First-principles data

formula & space group & case & functional & mean atomic volume [Å³ per atom] & measured \\
\hline
HfTiVN₃ & Imm2, No. 44 & - & TM & 10 & - \\
Mg2Si & Fm-3m & +2% uniaxial strain along [111] & r²SCAN & 21 & unstrained Mg2Si (Fm-3m): volume = 21.34 Å³/atom (diffraction) \\